Simulation summary

Formula; Symmetry; Case; Functional; Remark; Result; observed
WMoTe4; -; isolated sheet, uniaxial ε = +1.5% along the shortest lattice translation; GGA-PBE; -; E_vac − E_CBM 3.8 eV; -
Cs2Tl2Br3F3; R3m; -; LDA; doubtful; mh* (harmonic average over directions) 1.363 m_0; -
rock-salt indium nitride; Fm-3m, No. 225; lattice fixed to that of HfN; GGA-PBE; doubtful; "polycrystalline Poisson's ratio ν (Hill average) 0.285; polycrystalline longitudinal sound velocity 6.938 km s⁻¹"; -
Sr2TiMnO6; Fm-3m, No. 225; -; GGA-PBE; doubtful: it includes the strain energy of another functional's geometry; heat of formation -2.9 eV atom⁻¹; -
GeSb2Se2Te2; R-3m, No. 166; (0001) plane strained biaxially by +1.5%; LDA; -; atomic volume 26 A^3/atom; -
PtMoTe4; P-6m2, No. 187; +2% (0001) biaxial strain, out-of-plane dimension fixed; rev-vdW-DF2; -; "DOS near EF (about ±0.2 eV) 0.546 states/eV per atom; avg. in-plane stress (+ = tension) 2.040 GPa"; -
yttrium orthoaluminate; Pm-3m, No. 221; lattice fixed to that of LaAlO3; r²SCAN; -; "polycrystalline Poisson's ratio ν (Hill average) 0.191; polycrystalline longitudinal sound velocity 7.918 km s⁻¹; polycrystalline transverse sound velocity 4.892 km s⁻¹; ΘD (elastic) 725.3 K"; "unstrained YAlO3 (Pnma): longitudinal speed of sound 8.127 km/s (isotropic value from measured K); unstrained YAlO3 (perovskite structure, Pnma): transverse speed of sound 4.57 km/s (polycrystal)"
GaAl2As2P; Cm, No. 8; +2.4% uniaxial strain parallel to [100]; GGA-PBE; -; "first-shell As bond distance (max.) 2.522 Å; mean transverse strain ε_trans -0.461 %"; -
ZrAgGe; I4/mmm; +1% uniaxial strain along [110]; GGA-PBEsol; -; mean transverse strain ε_trans -0.175 %; -
MgCd5S3Te3; Pm, No. 6; (001) plane strained biaxially by +1.2%; GGA-PBE; -; computed direct gap Eg,dir 0.634 eV; -
YInGa2O6; Cm, No. 8; -; PET-OMAD-S (machine-learned potential); -; atomic volume 12 A^3/atom; -
InGa; I-4m2, No. 119; -; RPBE; doubtful: it includes the strain energy of another functional's geometry; heat of formation 0.1 eV atom⁻¹; -
Ta5N6; P63/mcm, No. 193; -; rev-vdW-DF2; doubtful; DOS near EF (about ±0.4 eV) 0.280 states/eV per atom; -
GeSi7; Pm; -2.4% uniaxial strain along [001]; PET-MAD-S 1.6 (machine-learned potential); without LO-TO splitting; ω_max(Γ) 509 cm^-1; -
cubic lead titanate; Pm-3m, No. 221; -; GGA-PBE; doubtful; me* 0.70 m_0; -
Zn2SSe; P63mc, No. 186; -; GGA-PBE; -; atomic volume 22 A^3/atom; -
BaPSe3; P21/c, No. 14; lattice fixed to that of BaPS3; GGA-PBEsol; -; "mean NN distance 2.388 Å; mean first-shell distance at the Se site 2.183 Å"; -
rock-salt indium phosphide; -; -; GGA-PBE; -; bulk modulus B 74 GPa; bulk modulus 130 GPa (NaCl, high-pressure phase, extrapolated to zero pressure, ADXD)
B1 titanium carbide; -; -; GGA-PBEsol; -; "DOS near EF (about ±0.2 eV) 0.149 states/eV per atom; average electron speed at the Fermi level 5.603 10⁵ m/s"; -
KBaFeO3; Cmce; -; PBE+U; -; net magnetization 0.0 μB per atom; -
CsRbIn2BrCl5; Imm2, No. 44; -; HSE06@PBE; -; computed electronic band gap 1.7 eV; -
TiNb; Cmmm, No. 65; -; MACE-MPA-0 (machine-learned potential); -; bulk modulus B 115 GPa; -
D024 HfPt3; -; -; vdW-DF-cx; doubtful: it includes the strain energy of another functional's geometry; heat of formation -1.1 eV atom⁻¹; formation enthalpy -1.33 eV/atom (298 K)
Ge2Sc2Se5; P-3m1, No. 164; lattice fixed to that of Ge2Ga2Se5; r²SCAN+rVV10; -; computed direct gap Eg,dir 0.915 eV; -
ScAlP2; P3m1, No. 156; -; GGA-PBEsol; -; wavenumber of the lowest-lying optical phonon at the Brillouin zone centre (negative if imaginary) 66.99 cm^-1; -
MgCoO2; P3m1, No. 156; -; LDA; not the ground state; atomic volume 11 A^3/atom; -
MgCr4O8; F-43m, No. 216; AFM, alternating (001) planes; GGA-PBEsol; -; computed electronic band gap 0.0 eV; -
In8Te3Se3S2; P3m1, No. 156; -1.2% uniaxial strain parallel to [1-100]; PBE+D3(BJ); -; mean transverse strain ε_trans 0.314 %; -
gahnite (zinc aluminate); -; (001) plane strained biaxially by +1.5%; GGA-PBE; -; atomic volume 10 A^3/atom; unstrained ZnAl2O4 (Fd-3m): volume 9.46 Å³/atom (diffraction)
YNbO4; P21/c; -1.5% biaxial strain in the (100) plane; PET-OMAD-S (machine-learned potential); -; "strain energy 5.413 meV/atom; avg. in-plane stress (+ = tension) -4.483 GPa"; -
Ca2FeNbO6; P4/mmm; -; GGA-PBEsol; doubtful; largest on-site spin moment 2.189 Bohr magnetons; -
GeCrTe3; -; isolated sheet, in-plane strain: +3.6%, biaxial; GGA-PBE; -; computed electronic band gap 0.7 eV; -